According to r2SCAN+D4, rhombohedral GeSbTe₃ (space group R3̄) has a D_calc of 5.79 g/cc and an energy above the lowest-energy combination of other phases of -28 meV atom⁻¹.
According to DFT-r2SCAN, triclinic metaboric acid (space group P1) has a formation energy per atom of -1.98 eV/atom. In the lab, HBO2 (phase not stated) shows a formation enthalpy of -794.25 kJ/mol (298.15 K).
At the r2SCAN+rVV10 level, cubic GaTh₃Se₃ (space group Pm3̄m) shows a D_calc of 7.99 g/cc, an energy above the lowest-energy combination of other phases of 93 meV atom⁻¹, an E_coh of 5.83 eV/atom and an electronic DOS g(E_F) of 0.26 per eV per atom.
According to DFT-r2SCAN, cubic YOs₂ (space group Fd3̄m) has a formation energy per atom of -0.28 eV/atom. As measured, YOs2 (P63/mmc) has a formation enthalpy of -74.4 kJ/mol, or -0.257 eV/atom (powder, direct synthesis calorimetry at 1473 K).
At the Boltzmann equation in r2SCAN level, trigonal BaAg₂S₂ (space group P3̄m1) (temperature: 300) shows a r2SCAN Boltzmann-equation mean phonon linewidth relative to frequency at 300 K of 12.6 %.
According to DFT-PBEsol, orthorhombic LiNiZn (space group Imm2) has a cell volume per atom of 11.8 A^3/atom.
According to anisotropic Eliashberg theory in PBEsol, cubic NaCuH₃ (space group Pm3̄m) has an anisotropic Eliashberg T_c of 3.4 K.
At the DFT-r2SCAN level, monoclinic Mn₅C₂ (space group C2/c) shows a D_calc of 6.85 g/cc, an energy above the lowest-energy combination of other phases of 78 meV atom⁻¹, an E_coh of 4.48 eV/atom and an electronic DOS g(E_F) of 0.37 per eV per atom. Experimentally, it has a density of 7.36 g/cm³ (X-ray).
According to r2SCAN, of the electrons alone, at long wavelengths, trigonal Ba₅Ta₄O₁₅ (space group P3̄m1) has a refraction index of 2.095 and an optical birefringence of 0.109.
At the DFT-r2SCAN level, tetragonal NaLi₂VO₄ (space group I4̄2m) shows a cell volume per atom of 11.3 A^3/atom.
At the DFT-PBEsol level, Cu3InSe4 (space group I-42m) shows a D_calc of 5.93 g/cc and an electronic DOS g(E_F) of 0.68 per eV per atom.
According to DFT-r2SCAN, Ba2AgO2I2 (space group I4/mmm) has a room-temperature resistivity of 128.6 μΩ-cm.
At the HSE06+D3 level, orthorhombic PtGeS₃ (space group Pmma) shows a calculated E_gap of 1.56 eV.
According to r2SCAN with spin-orbit coupling, ZnGeTe2 (space group P3m1) has a r2SCAN+SOC band gap of 1.07 eV.
At the DD-r2SCANH with spin-orbit coupling level, RbNaTa2O6 (space group C2/m) shows a calculated E_gap of 6.54 eV.
At the DFT-r2SCAN level, TiNbB4 (space group Immm) shows a D_calc of 5.73 g/cc, an energy above the lowest-energy combination of other phases of -5 meV atom⁻¹, an E_coh of 6.91 eV/atom and an electronic DOS g(E_F) of 0.23 per eV per atom.